Computed values

At the r2SCAN level, ordered Ba2Sr0.5Ca0.5NBi (Cmmm) shows an atomic volume of 31.6 Å^3/atom.
According to r2SCAN, TiPtAg2 (P21/m) has an atomic volume of 16.4 Å^3/atom.
According to r2SCAN, Ta2Ba4O9 (P6_3/m) (uniaxial [1-100] strain of -2.4%) has an atomic volume of 17.6 Å^3/atom. Experimentally, unstrained Ta2Ba4O9 (P63/m) has a volume of 17.83 Å³/atom (diffraction).
According to PBEsol, GaRuMn2N (P4/mmm) has an atomic volume of 11.2 Å^3/atom.
At the r2SCAN+D3(BJ) level, Nb2WS4Se2 (P3m1) ((0001) biaxial strain, ε = +4.5%) shows an atomic volume of 21.9 Å^3/atom.
At the vdW-DF2 level, In3AuSr4 (Pmm2) shows an atomic volume of 36.4 Å^3/atom.
At the PBEsol level, Pd3Pt3Y2 (Pmmm) shows an atomic volume of 16.7 Å^3/atom.
At the HSE06 level, SnLiSr (P-6m2) shows an atomic volume of 28.5 Å^3/atom.